Simulation summary

| compound | space group | case | measured | functional | remark | result |
|---|---|---|---|---|---|---|
| ordered Mg$_{0.5}$Hg$_{0.5}$F$_2$ | No. 123 | - | - | BLYP | - | calculated smallest direct gap 2.432 eV |
| ordered Zn$_{0.5}$Cd$_{0.5}$O | No. 123 | +3.6% uniaxial strain along [001] | - | vdW-DF2 | - | volume 13.1 Å³/atom |
| Mg$_2$Cd$_2$S$_3$Se | No. 160 | - | - | DFT-LDA | - | volume 23.8 Å³/atom |
| CoNiCu4 | P4/mmm | - | - | DFT (PBEsol) | - | net magnetic moment 0.27 μB/atom |
| Hf$_3$SiO$_8$ | No. 215 | - | - | hybrid DFT (HSE06) | - | calculated band gap 5.97 eV |
| LuNaP$_2$O$_6$ | No. 146 | - | - | WC | - | calculated band gap 0.80 eV |
| BaCu2As2 | P4/nmm | - | - | HISS | - | volume 19.9 Å³/atom |
| SnCuNiPd | No. 119 | - | - | DFT (PBEsol) | - | formation energy -0.28 eV/atom |
| InCoMn$_2$ | No. 216 | -1.5% biaxial strain in the (111) plane, other dimensions held | - | DFT (PBEsol) | not the ground state | calculated band gap 0.00 eV |
| α-Mg$_2$C$_3$ | - | -3.6% biaxial strain in the (001) plane, other dimensions held | - | DFT-LDA | - | calculated smallest direct gap 2.909 eV |
| Al$_2$In$_2$SbAs$_3$ | No. 115 | - | - | DFT (PBEsol) | - | formation energy -0.24 eV/atom |
| NaLaS$_2$ | No. 160 | - | - | hybrid DFT (HSE06) | - | density 3.549 g/cm³; mean distance to the nearest neighbour 2.910 Å; lattice constant a 4.168 Å; lattice constant c 21.09 Å; mean distance from the Na site to its 7 nearest neighbours 3.163 Å |
| AgPdY$_2$ | No. 225 | - | - | DFT-LDA | - | formation energy -0.61 eV/atom |
| LiClF$_2$ | No. 194 | - | - | GAM | without LO-TO splitting | highest zone-center phonon frequency 549 cm-1 |
| SnSrRb$_2$Te$_4$ | No. 121 | - | - | hybrid DFT (HSE06) | - | calculated band gap 2.02 eV |
| Ga$_2$VNb$_3$C$_2$ | No. 156 | - | - | DFT (r2SCAN) | - | lattice constant a 3.089 Å; lattice constant c 13.36 Å; density 7.414 g/cm³; mean distance to the nearest neighbour 2.292 Å |
| Pd$_4$Zr$_3$Sb$_4$ | No. 121 | - | - | DFT (PBEsol) | - | formation energy -0.76 eV/atom |
| Ru$_5$TiSi$_4$ | No. 123 | - | - | PET-OMat-S (machine-learned potential) | - | lowest optical phonon at the zone centre (negative if imaginary) 56.03 cm⁻¹ |
| InBa$_2$ | No. 140 | - | - | DFT (PBEsol) | - | formation energy -0.28 eV/atom |
| Zn$_6$CdZr$_2$ | No. 191 | - | - | PET-OMAD-S (machine-learned potential) | - | formation energy -0.21 eV/atom |
| Cu$_2$BaGeS$_4$ | No. 152 | at 3 GPa | - | DFT (r2SCAN) | - | lowest optical phonon at the zone centre (negative if imaginary) 49.04 cm⁻¹; mean electronic relative permittivity 7.053; long-wavelength refractive index (mean over directions) 2.656 |
| ilmenite-type ZnSiO$_3$ | No. 148 | - | ZnSiO3 (C2/c): volume = 11.05 Å³/atom (diffraction) | r2SCAN+D3(BJ) | - | volume 8.9 Å³/atom |
| GeO$_2$ | No. 33 | +1% uniaxial strain along [100] | unstrained GeO2 (P42/mnm): volume = 9.21 Å³/atom (diffraction) | r2SCAN+rVV10 | - | volume 14.8 Å³/atom |
| Tl3H2F | I4/mmm | - | - | hybrid DFT (HSE06) | doubtful: it relaxed to a cell whose proportions differ from the given one's by over 8%; without LO-TO splitting | highest zone-center phonon frequency 889 cm-1 |